{"formula": "Mn₃S₁₂Sb₄Sm₂", "sg": "#12", "xc": "PBE+U", "remark": "4f moments left out", "spin moment of Mn [μB]": 4.39}
{"formula": "L12 YPt3", "sg": "Pm-3m", "xc": "PET-OMATPES (a learned potential that was trained on r2SCAN), at its own relaxed structure and not DFT's", "formation energy [eV per atom]": -1.1, "expt.": "formation enthalpy -347.6 kJ/mol (direct synthesis calorimetry)"}
{"formula": "barium manganese fluoride", "sg": "#36", "xc": "optB86b-vdW", "bulk modulus [GPa]": 55}
{"formula": "gamma-titanium aluminide", "sg": "#123", "xc": "HSEsol", "spin moment of Ti [μB]": 0.93}
{"formula": "CsCl-type thallous iodide", "sg": "#221", "xc": "rVV10", "remark": "without LO-TO splitting", "highest zone-center phonon [cm⁻¹]": 36, "expt.": "zone-centre TO phonon 52 cm⁻¹ (CsCl type)"}
{"formula": "BaLa₂O₅Zn", "sg": "#140", "xc": "r2SCAN+rVV10", "lattice constant a [Å]": 6.875, "lattice constant c [Å]": 11.543, "expt.": "a = 6.91, c = 11.598 Å (diffraction)"}
{"formula": "monoclinic chromium trichloride", "xc": "HSEsol", "calculated band gap [eV]": 3.9, "expt.": "optical gap 3.1 eV (monoclinic layered, optical transmission)"}
{"formula": "filled skutterudite CeFe₄P₁₂", "xc": "optB88-vdW", "lattice constant a [Å]": 7.829, "expt.": "a = 7.792 Å (filled skutterudite, X-ray diffraction)"}
{"formula": "cotunnite-type tin(II) chloride", "sg": "#62", "xc": "MS2", "lattice constant a [Å]": 7.772, "lattice constant b [Å]": 4.406, "lattice constant c [Å]": 9.385, "expt.": "a = 7.793, b = 4.43, c = 9.207 Å (diffraction, on the paper's own axes)"}
{"formula": "rubidium cobalt fluoride", "sg": "#221", "xc": "vdW-DF2", "remark": "in its own antiferromagnetic order", "magnetic moment [μB per atom]": 0.0}
{"formula": "tetragonal ADA (ADA)", "xc": "revTPSS", "formation energy [eV per atom]": -0.8, "expt.": "formation enthalpy -1052 kJ/mol (298 K)"}
{"formula": "Sc2Al", "sg": "P63/mmc", "xc": "r2SCAN+D4", "lattice constant a [Å]": 4.876, "lattice constant c [Å]": 6.144, "expt.": "a = 4.888, c = 6.166 Å (Ni2In type, powder, X-ray diffraction)"}
{"formula": "1T-zirconium diselenide", "sg": "#164", "xc": "rVV10", "formation energy [eV per atom]": -1.3}
{"formula": "lithium metasilicate", "sg": "#36", "xc": "GGA-PBEsol", "formation energy [eV per atom]": -2.6, "expt.": "formation enthalpy -1649.5 kJ/mol, or -2.8493 eV/atom (single crystal, 298.15 K)"}
{"formula": "CeP₂S₇Tl₂", "sg": "#14", "xc": "revPBE+D3", "remark": "D3 may have made this false; it relaxed far from the starting structure", "volume [Å³ per atom]": 26, "expt.": "volume 25.06 Å³/atom (175 K, diffraction)"}
{"formula": "B₁₀Ba₂O₁₇", "sg": "#2", "xc": "r2SCAN+D3", "formation energy [eV per atom]": -2.8}
{"formula": "orthorhombic CaZrO3", "sg": "Pnma", "xc": "r²SCAN", "volume [Å³ per atom]": 13, "expt.": "volume 12.87 Å³/atom (diffraction)"}
{"formula": "Cr₅Si₃", "sg": "#140", "xc": "BLYP", "volume [Å³ per atom]": 12, "expt.": "volume 12.18 Å³/atom (diffraction)"}
{"formula": "B2 CoTi", "sg": "#221", "xc": "MS2", "volume [Å³ per atom]": 13}
{"formula": "GdNi", "sg": "#63", "xc": "revPBE", "lattice constant a [Å]": 3.826, "lattice constant b [Å]": 10.535, "lattice constant c [Å]": 4.219, "expt.": "a = 3.778, b = 10.365, c = 4.221 Å (diffraction, on the paper's own axes)"}
{"formula": "calcium metavanadate", "sg": "#12", "xc": "PBE+U", "remark": "it relaxed far from the starting structure; of the electrons alone, at long wavelengths", "refractive index": 1.92, "birefringence": 0.274}
{"formula": "thiospinel CuRh₂S₄", "xc": "BEEF-vdW", "longitudinal speed of sound [km/s]": 5.12, "transverse speed of sound [km/s]": 2.40, "Debye temperature [K]": 309}
{"formula": "C₂GeTi₃ MAX phase", "xc": "RPBE", "remark": "without LO-TO splitting", "highest zone-center phonon [cm⁻¹]": 645, "expt.": "highest zone-centre phonon 664 cm⁻¹ (highest Raman-active mode, A1g, Raman spectroscopy)"}
{"formula": "LuNiSi₃", "sg": "#65", "xc": "BEEF-vdW", "lattice constant a [Å]": 3.901, "lattice constant b [Å]": 20.915, "lattice constant c [Å]": 3.893}
{"formula": "rock-salt SrS", "sg": "Fm-3m", "case": "on the r2SCAN+rVV10 structure", "xc": "r2SCAN+rVV10 with independent particles and HSE06's gap, where absorption reaches 1 per μm", "remark": "by direct transitions alone, 0.52 eV above the indirect gap", "calculated optical gap [eV]": 3.97, "expt.": "band gap 4.3 eV (rock salt, indirect)"}
{"formula": "rock-salt SrSe", "sg": "Fm-3m", "xc": "rev-vdW-DF2", "formation energy [eV per atom]": -2.1, "expt.": "formation enthalpy -385.8 kJ/mol, or -1.999 eV/atom (298 K)"}
{"formula": "perovskite NaO₃Os", "xc": "rev-vdW-DF2", "lattice constant a [Å]": 5.392, "lattice constant b [Å]": 7.577, "lattice constant c [Å]": 5.327, "expt.": "a = 5.338, b = 5.383, c = 7.582 Å (orthorhombic perovskite, single crystal, Pbnm setting, single-crystal XRD, on the paper's own axes)"}
{"formula": "Au₂Ti", "sg": "#139", "xc": "BLYP", "remark": "in its own antiferromagnetic order", "magnetic moment [μB per atom]": 0.0}
{"formula": "β-RuP4", "sg": "P-1", "xc": "r2SCAN+rVV10", "volume [Å³ per atom]": 16, "expt.": "volume 15.44 Å³/atom (diffraction)"}
{"formula": "KV2O4(IO3)3", "sg": "Ima2", "xc": "PBE+U", "volume [Å³ per atom]": 16, "expt.": "volume 15.30 Å³/atom (293 K, diffraction)"}
{"formula": "Y5Si3", "sg": "P63/mcm", "xc": "revPBE", "formation energy [eV per atom]": -0.7}
{"formula": "orthorhombic dinickel silicide", "xc": "OFR2", "bulk modulus [GPa]": 215, "expt.": "bulk modulus 147 GPa (orthorhombic Pbnm, x-ray diffraction)"}